formula & space group & case & theory & remark & result & experiment \\
\hline
ordered Sr$_{0.5}$Ca$_{0.5}$MgZnGe$_2$ & C222 & +2% uniaxial strain along [001], other dimensions held & DFT (PBEsol) & - & calculated VBM–CBM gap 0.0 eV & - \\
Pb$_7$S$_6$Se & R-3 & - & DFT-LDA & - & calculated smallest direct gap 0.352 eV & - \\
V$_5$W$_3$Pd$_4$ intermetallic & Imm2 & - & HSE06 hybrid DFT & doubtful: it includes the strain energy of another functional's geometry & energy per atom referenced to the I4mm-ordered phase with 50% unlike pairs -78.90 meV atom⁻¹ & - \\
Ca$_3$Ag$_2$Sn intermetallic & P4/mmm & on the lattice of Ca3Ag2Ga & DFT-LDA & - & calculated VBM–CBM gap 0.0 eV & - \\
C$_{17}$H$_{22}$B$_{10}$ & P-1 & at 0.5 GPa & DFT-LDA & doubtful & conduction-band effective mass 4.85 m0 & - \\
Pt$_3$HgIn$_2$ intermetallic & P4/mmm & +1.5% biaxial strain in the (001) plane & BEEF-vdW & doubtful: it relaxed to a cell whose proportions differ from the given one's by over 8% & mean atomic volume 19 Å³/atom & - \\
MgGeO3 & P4mm & - & r2SCAN meta-GGA & doubtful & directionally averaged hole effective mass (harmonic mean) 1.216 m0 & - \\
calcium nitride (CaN$_6$) & Fddd & -1.2% biaxial strain in the (100) plane & DFT (PBEsol) & doubtful & directionally averaged hole effective mass (harmonic mean) 5.040 m0 & - \\
AgAuNiSn & P3m1 & at 5 GPa & DFT-LDA & - & near-Fermi-level density of states (DOS, window half-width ≈ 0.2 eV) 0.409 states/eV per atom & - \\
SnO (tin monoxide) & Cmce & at 4 GPa & PET-OMat-S+D3(BJ) (machine-learned potential) & - & mean atomic volume 15 Å³/atom & SnO (P4/nmm) at ambient pressure: volume = 18.13 Å³/atom (296 K, diffraction) \\
Hf$_3$Zr$_3$GeSi$_2$ & P-62m & - & PET-OMat-S (machine-learned potential) & - & mean atomic volume 20 Å³/atom & - \\
SrLaFeSnO6 & Pc & - & DFT (PBEsol) & not the ground state & Hill shear modulus 71.28 GPa; modulus of elasticity (Hill average) 186.3 GPa; maximum local spin moment 3.879 μB; ν (Hill average) 0.307; v$_L$ (polycrystal) 6.269 km s⁻¹; aggregate shear-wave velocity V$_S$ 3.309 km s⁻¹ & - \\
hafnium vanadium chromium nitride (Hf$_2$VCr$_2$N$_5$) & R3m & - & MACE-MPA-0 (machine-learned potential) & - & formation energy per atom -1.1 eV per atom & - \\
BaSrCdLaTe4 & Imma & Imma order with 50% unlike pairs & DFT (PBEsol) & - & mean atomic volume 35 Å³/atom & - \\
potassium barium molybdenum selenide (KBaMo$_6$Se$_6$) & P-6 & - & r2SCAN meta-GGA & - & mean atomic volume 23 Å³/atom & - \\
lithium rhodium hydride (Li$_3$RhH$_6$) & C2/m & - & DFT (PBEsol) & - & mean atomic volume 8 Å³/atom & - \\
RuI$_3$ (ruthenium(III) iodide) & P-31m & - & r2SCAN+rVV10 & - & net magnetic moment μ 0.2 μ_B/atom & - \\
Hf$_5$Si$_2$N$_3$ & R-3m & on the lattice of Hf5Al2N3 & r2SCAN meta-GGA & - & calculated VBM–CBM gap 0.0 eV & - \\
Nb$_3$TiSi$_2$Sn$_2$ & P-3m1 & P-3m1 order with 5% unlike pairs & HSE06 hybrid DFT & doubtful: it includes the strain energy of another functional's geometry & energy difference ΔE with respect to the P3m1 ordered configuration -2.929 meV atom⁻¹ & - \\
C$_{16}$H$_{16}$N$_2$Se$_4$ & P-1 & - & DFT-LDA & - & calculated smallest direct gap 1.184 eV & - \\
TiTaGe$_2$Si$_2$ & F222 & - & optB88-vdW & - & near-Fermi-level density of states (DOS, window half-width ≈ 0.2 eV) 0.344 states/eV per atom & - \\
CoNi$_3$Sn$_2$ intermetallic & P-3m1 & -2.4% biaxial strain in the (0001) plane & DFT (PBEsol) & - & calculated VBM–CBM gap 0.0 eV & - \\
Ga2Te5 & I4/m & +2% uniaxial strain along [100] & DFT-LDA & doubtful & directionally averaged hole effective mass (harmonic mean) 0.471 m0 & - \\
Zr3Pt3Ge2Si & P-62m & - & HSE06 hybrid DFT & - & formation energy per atom -1.2 eV per atom & - \\